Calculated properties

crystal & space group & system & experiment & theory & remark & result \\
\hline
EuCaMn$_{4}$P$_{4}$ & P2/m & +0.8% (001) biaxial strain & - & PBE & - & lattice parameter a 6.632 Å; unit cell dimension b 3.831 Å; unit-cell edge length c 6.768 Å; theoretical density 5.173 g/cm3; average nearest-neighbor distance ⟨d$_{NN}$⟩ 2.398 Å; shortest Ca nearest-neighbour distance 2.909 Å \\
InGaTe2 & P-6m2 & - & - & PBE+D3(BJ) & doubtful: the gap is so narrow that the bands may be crossed or inverted & computed energy band gap 0.13 eV \\
MgHg$_{2}$PbO$_{4}$ & Pmmm & P = 3 GPa & - & r2SCAN & doubtful & average DOS within approximately ±0.2 eV of the Fermi level 0.081 states/eV per atom \\
CsAg3O2 & P-3m1 & - & - & HSE06@PBE & - & computed min. direct gap 2.640 eV \\
Pt$_{3}$S$_{2}$Se$_{4}$ & P$\bar{3}$m1 & - & - & HSE06 & - & computed energy band gap 0.00 eV \\
Ca$_{4}$SbB$_{3}$O$_{10}$ & Cm & - & - & PBE & - & formation energy -2.64 eV/atom \\
ordered Ge$_{2.5}$Si$_{0.5}$N$_{4}$ & F$\bar{4}$3m & - & - & PBE & - & C44 227.9 GPa; polycrystalline Poisson's ratio ν (Hill average) 0.199; estimated Vickers hardness (empirical correlation) 25.95 GPa; longitudinal sound speed in the polycrystalline material 8.723 km s⁻¹; polycrystalline shear wave velocity 5.348 km s⁻¹; Debye temperature from elastic constants 817.6 K \\
Cs$_{2}$CdHgF$_{6}$ & Fm$\bar{3}$m & - & - & PBE & - & arithmetic mean of the Voigt and Reuss shear moduli 18.41 GPa; Young's modulus E in the Hill approximation 49.35 GPa; C11 80.80 GPa; C12 36.75 GPa; C44 16.33 GPa \\
CdMnS2 & R3m & - & - & LDA & not the ground state; doubtful: the gap is so narrow that the bands may be inverted & effective mass of electrons 0.06 m0 \\
Zn$_{2}$Cd$_{3}$Sn$_{3}$O$_{8}$ & P4mm & - & - & rev-vdW-DF2 & - & average volume per atom 16.4 Å^3/atom \\
ordered AlAs$_{0.5}$Sb$_{0.5}$ & R3m & - & - & HSE06@PBE & - & computed min. direct gap 0.957 eV \\
Pr2Cr15Pb2C3 & R-3m & - & - & PBE & - & average volume per atom 13.7 Å^3/atom \\
α-FeSO4 & Cmcm & +1.2% uniaxial strain along [100] & unstrained FeSO4 (orthorhombic, Cmcm): ordered moment 4.1 μB (for Fe, 4.2 K) & PBE & - & maximum local spin moment 3.339 μB; total energy per atom referenced to zero strain 0.570 meV atom⁻¹; σ$_{uniaxial}$ (tensile > 0) 1.043 GPa \\
copper(I) tetrachloroaluminate (CuAlCl$_{4}$) & P2/m & ε_[100] = -2.4%, uniaxial & unstrained CuAlCl4 (P-42c): optical gap 4.3 eV (powder, diffuse reflectance edge) & PBE+D4 & - & computed energy band gap 1.45 eV \\
NbTiN$_{2}$ & P$\bar{6}$m2 & - & - & rSCAN & - & formation energy -1.63 eV/atom \\
hexagonal Gd2O3 & P-3m1 & - & - & LDA & - & maximum local spin moment 6.870 μB \\
MnZnOS & P3m1 & - & - & SevenNet-l3i5 (machine-learned potential) & - & softest optical mode frequency at q = 0 (negative if unstable) 77.92 1/cm \\
FePdNi & Imm2 & - & - & MACE-MPA-0 (machine-learned potential) & - & arithmetic mean of the Voigt and Reuss shear moduli 67.95 GPa; Young's modulus E in the Hill approximation 180.1 GPa; polycrystalline Poisson's ratio ν (Hill average) 0.325; longitudinal sound speed in the polycrystalline material 5.288 km s⁻¹; polycrystalline shear wave velocity 2.691 km s⁻¹; Debye temperature from elastic constants 381.5 K \\
cotunnite-type calcium hydride & - & -0.8% (010) biaxial strain & - & PBE & - & total energy per atom referenced to zero strain 0.486 meV atom⁻¹; average of the two in-plane principal stresses (tension taken as positive) -0.819 GPa \\
Ni$_{2}$CuSn & Ama2 & +1% (001) biaxial strain & - & MACE-MPA-0 (machine-learned potential) & - & total energy per atom referenced to zero strain 1.963 meV atom⁻¹; average of the two in-plane principal stresses (tension taken as positive) 2.343 GPa \\
marcasite-type OsAs$_{2}$ & - & - & - & HSEsol & - & computed min. direct gap 1.605 eV \\
RbCaI$_{3}$ & Pnma & - & - & B3LYP & - & computed min. direct gap 4.937 eV \\
Sn$_{5}$Ge & F222 & -3% (001) biaxial strain & - & GFN1-xTB (tight binding) & - & average volume per atom 20.7 Å^3/atom \\
6H-BTO & - & - & volume 13.21 Å³/atom (296 K, diffraction) & SevenNet-0+D3(BJ) (machine-learned potential) & - & average volume per atom 13.3 Å^3/atom \\